Computed values

compound & space group & case & functional & remark & result & expt. \\
\hline
HgZn3S2Te2 & P3m1 & - & SG4 & - & bulk modulus K 54 GPa & - \\
Hg4ZnS2Te3 & R3m & - & PET-MAD-S 1.6 (machine-learned potential) & - & arithmetic mean of the Voigt and Reuss shear moduli 14.68 GPa; polycrystalline Young's modulus (Hill) 39.61 GPa; c11 67.27 GPa; c12 31.85 GPa; c13 29.80 GPa; c33 77.73 GPa & - \\
In₂GaAl₂As₅ & #160 & - & r2SCAN & - & atomic volume 25 Å^3/atom & - \\
LaZn₃Ge & #107 & - & BEEF-vdW & - & ΔHf -0.5 eV/atom & - \\
CdBeSSe & #156 & - & r2SCAN & - & lowest Γ-point phonon frequency excluding acoustic modes (imaginary reported as negative) 21.09 cm⁻¹ & - \\
TaZrC₂ & #160 & - & PBEsol & - & ΔHf -0.6 eV/atom & - \\
Cs₂Li₄Br₅Cl & #121 & at 1 GPa & r²SCAN0 & - & calculated energy gap 7.1 eV & - \\
MgHg₂Cd₃S₃Te₃ & #157 & - & PBEsol & - & arithmetic mean of the Voigt and Reuss shear moduli 13.49 GPa; polycrystalline Young's modulus (Hill) 36.97 GPa; Γ-point frequency of the computational cell's topmost phonon branch 360.3 cm⁻¹; mixing enthalpy with respect to P3m1 MgCdSTe and P3m1 HgCdSTe 0.349 meV/atom; Voigt-Reuss-Hill Poisson ratio ν_VRH 0.370; longitudinal sound velocity vl (polycrystalline) 3.332 km s⁻¹ & - \\
In2GaAlP4 & Pmm2 & on the lattice of In2GaAlAs4 & GW (G0W0@HSE06) & - & calculated minimum direct energy gap 1.552 eV & - \\
MgCd4ZnO6 & Pm & - & PBEsol0 & - & bulk modulus K 98 GPa & - \\
CaAl₂Te₄ & #125 & - & optPBE-vdW & - & calculated minimum direct energy gap 1.341 eV & - \\
CuGaSn & #129 & - & PET-MAD-S 1.6 (machine-learned potential) & - & lowest Γ-point phonon frequency excluding acoustic modes (imaginary reported as negative) 62.98 cm⁻¹ & - \\
ZrAuGe & #187 & - & HSE06 & - & bulk modulus K 137 GPa & - \\
CsNa₂Sb & #225 & - & SOGGA & - & ΔHf -0.4 eV/atom & - \\
RhIn2 & I4/mcm & - & optB88-vdW & doubtful: it includes the strain energy of another functional's geometry & ΔHf -0.3 eV/atom & - \\
CdNiC₂O₆ & #148 & -2% biaxial strain in the (0001) plane & SevenNet-0 (machine-learned potential) & without LO-TO splitting & maximum zone-center phonon frequency (no LO-TO splitting) 1358 cm⁻¹ & - \\
TaNb₃V₄Al₄ & #25 & - & r²SCAN+SOC & - & N(E) within ~0.4 eV of EF 0.806 states/eV per atom & - \\
K₂AlTlTe₄ & #121 & - & r²SCAN+D3(BJ)-ATM & doubtful & static k value 12 & - \\
L10 AgPd & P4/mmm & 1 + 1 superlattice & r2SCAN & - & N(E) within ~0.4 eV of EF 0.479 states/eV per atom; ħω_p (directional average) 6.889 eV; unscreened plasma energy in the basal plane 7.099 eV; ħω_p,c 6.446 eV; mean ρ0 × λ over crystal directions 9.724 10⁻¹⁶ Ω m²; ab-plane ρ × λ 8.725 10⁻¹⁶ Ω m² & - \\
CrHfWN3 & P3m1 & on the lattice of CrTiWN3 & r²SCAN+rVV10 & - & N(E) within ~0.2 eV of EF 0.400 states/eV per atom & - \\
Ag3SbTe4 & I-42m & - & r2SCAN & - & ΔHf -0.1 eV/atom & - \\
LaPtSn & P-6m2 & -3.6% biaxial strain in the (11-20) plane, other dimensions held & PBEsol & - & lowest Γ-point phonon frequency excluding acoustic modes (imaginary reported as negative) 85.36 cm⁻¹ & - \\
BaPtSb & P-6m2 & - & BLYP & - & calculated energy gap 0.0 eV & band gap = 0 eV (a metal, no gap) \\
Ni₅In & #189 & on the lattice of Cu5In & PBEsol & - & lowest Γ-point phonon frequency excluding acoustic modes (imaginary reported as negative) 108.8 cm⁻¹ & - \\
MoFe₂GaN & #123 & - & LDA & doubtful: it includes the strain energy of another functional's geometry & ΔHf -0.4 eV/atom & - \\
Au2InGaS4 & I-4 & - & MACE-MPA-0 (machine-learned potential) & - & ΔHf -0.3 eV/atom & - \\
MgSnBr₆ & #148 & +3% biaxial strain in the (0001) plane & EV93 & - & relative permittivity εr (electronic contribution, averaged over directions) 4.327; n_avg (long-wavelength limit, mean over directions) 2.080 & - \\
Ir₂RhPt & #25 & - & HSE06 & - & calculated energy gap 0.0 eV & - \\
Hf₃Se₂ & #139 & - & r²SCAN+D3(BJ) & without LO-TO splitting & maximum zone-center phonon frequency (no LO-TO splitting) 199 cm⁻¹ & - \\
Li₂SrSiO₄ (lithium strontium orthosilicate) & #121 & - & r2SCAN & - & ΔHf -2.9 eV/atom & - \\
Pt2AgAu5 & I4/mmm & - & PBEsol+SOC & - & N(E) within ~0.4 eV of EF 0.480 states/eV per atom & - \\
Rb₃Tl₂InO₆ & #12 & - & LDA & doubtful: it includes the strain energy of another functional's geometry & ΔHf -1.5 eV/atom & - \\